DFT results

orthorhombic F1 Hf1 N1 (Pmn2_1, no. 31) by GLLB-SC -> calculated Eg^dir 4.852 eV
cubic Mg3 P2(111) surface (Pn-3m, no. 224), 7.0 Å thick by PBE+D3 -> calculated Eg^dir 1.412 eV [experimental value: bulk Mg3 P2 (Ia-3): band gap = 1.6 eV (approximate value)]
monoclinic ordered WSe1.5S0.5 (Cm, no. 8) by DFT-LDA -> calculated Eg^dir 1.403 eV
rhombohedral Ga1 Li1 Te2(11-20) surface (R3m, no. 160), 19.8 Å thick by PBEsol0 -> calculated Eg^dir 1.552 eV [experimental value: bulk Ga1 Li1 Te2 (chalcopyrite, I-42d): band gap = 2.31 eV]
TiO2 (Pnma), (001) surface, 18.1 Å film by B3LYP -> calculated Eg^dir 4.446 eV [experimental value: bulk TiO2 (anatase, I41/amd): smallest direct gap = 3.5 eV]
orthorhombic ordered Zr0.5Ti0.5O2 (Pmn2_1, no. 31) by PBE+U -> calculated Eg^dir 3.711 eV [experimental value: Zr0.5Ti0.5O2 (alloy, Pbcn): band gap = 3.65 eV (diffuse reflectance at room temperature)]
LiInTe2 (P3m1), (11-20) surface, 4.5 Å film by HSE06+D3(BJ) -> calculated Eg^dir 3.012 eV [experimental value: bulk LiInTe2 (tetragonal, I-42d): band gap = 1.5 eV (direct)]
double perovskite Cs2AgInF6 (Fm-3m), (110) surface, 6.4 Å film by GLLB-SC -> calculated Eg^dir 5.784 eV
orthorhombic GeS (Pnma, no. 62), atomically thin sheet, 1L by TPSS -> calculated Eg^dir 1.893 eV [experimental value: bulk GeS (Pnma): smallest direct gap = 1.7 eV (single crystal, 20 K, photoreflectance)]
tetragonal ordered Sn0.5Si0.5O2(100) surface (P-42_1m, no. 113), 8.9 Å thick by GGA-PBE -> calculated Eg^dir 1.841 eV
monoclinic Ag1 Hf1 Rb1 Te3(010) surface (P2_1/m, no. 11), 12.5 Å thick by HSE -> calculated Eg^dir 1.627 eV
wurtzite CdTe by PBE0@PBE -> calculated Eg^dir 1.987 eV [experimental value: CdTe (P63mc): band gap = 1.47 eV (film, UV-Vis absorption)]
half-Heusler ScAuSn(110) surface, 4.5 Å thick by vdW-DF-C09 -> calculated Eg^dir 0.440 eV
B-Ta2O5 (C2/c), (001) surface, 5.4 Å film by HSEsol -> calculated Eg^dir 4.186 eV [experimental value: bulk Ta2O5 (Amm2): band gap = 4.0 eV (powder, diffuse reflectance)]
monoclinic Al1 B3 Ga2 N6(010) surface (Cm, no. 8), 12.9 Å thick by DFT-LDA (remark: doubtful: the cells may differ in a second way, such as a distortion that only some of them made, so their differences needn't come from the stated change) -> calculated Eg^dir 1.763 eV
monoclinic Co1 In2 Na3 O6(010) surface (C2/m, no. 12), 9.4 Å thick by DFT-LDA -> calculated Eg^dir 0.570 eV